Simulation summary

| crystal | symmetry | system | functional | remark | result | measured |
|---|---|---|---|---|---|---|
| PdSeS(010) slab | #14 | d_slab = 8.5 Å | GGA-PBEsol | - | theoretical band gap 0.00 eV | bulk PdSeS (alloy, Pbca): band gap 0.65 eV |
| Ca2NF | R-3m | (11-20) surface, 5.3 Å film | HSE06@PBE | - | VBM depth below vacuum 3.42 eV | - |
| HfSnS4 | P21 | - | GGA-PBEsol | - | theoretical band gap 0.78 eV | - |
| LiCoF₄(010) slab | #14 | d_slab = 7.2 Å | PBE+U | not the ground state; doubtful: it includes the strain energy of another functional's geometry | γ_surf 0.63 J m⁻² | - |
| Sn2SiGe3 | Imm2 | (100) surface, 4.2 Å film, hydrogen-capped | PET-OMAD-S (machine-learned potential) | - | γ (relative to bulk and molecular H₂) 0.323 J m⁻² | - |
| HfTa4C5 | C2/m | - | GGA-PBE | - | density of states within about 0.4 eV of the Fermi energy 0.281 states/eV per atom | - |
| hafnium mononitride(101̄0) slab | #194 | d_slab = 8.1 Å | GGA-PBE | - | density of states within about 0.2 eV of the Fermi energy 0.345 states/eV per atom | - |
| WMoO6 | P21/m | - | rev-vdW-DF2 | - | polycrystalline shear modulus in the Voigt-Reuss-Hill approximation 48.56 GPa; VRH Young's modulus 114.8 GPa; ν_VRH 0.182 | - |
| Sn3Ge3Se2STe3 | Cm | - | MACE-MPA-0 (machine-learned potential) | - | bulk modulus B 29 GPa | - |
| BiSb | P2/m | (001) surface, 6.4 Å film | GGA-PBEsol | doubtful: the k-points may have missed a band edge, or a crossing of bands | CBM depth below vacuum 3.72 eV | - |
| Mo₂SiGe(100) slab | #4 | d_slab = 4.9 Å | PET-OMat-S (machine-learned potential) | - | γ_surf 1.78 J m⁻² | - |
| 2H-niobium disulphide | #194 | 2D slab, layer count 1 | PBE+SOC | - | density of states within about 0.2 eV of the Fermi energy 0.857 states/eV per atom | - |
| Cu3Au-type PtCu₃(111) slab | - | d_slab = 8.6 Å | WC | - | vacuum work function 5.00 eV | - |
| Sn₂BiSb₃Te₈ | #6 | 2D slab, number of layers: 2 | rev-vdW-DF2 | - | CBM depth below vacuum 4.53 eV | - |
| indium(110) slab | #139 | d_slab = 14.6 Å | r²SCAN | - | vacuum work function 4.03 eV | In (tetragonal, I4/mmm): work function 4.12 eV |
| SiGe₅N₈ | #6 | N-site C (site 1 of 8), 1 in every 16 substituted | PBE0@PBE | - | theoretical largest gap near E_F 2.599 eV; theoretical energy separation between the highest filled and lowest empty states 2.599 eV; total spin magnetic moment of the cell 1 μB; maximum local spin moment 0.241 μB | - |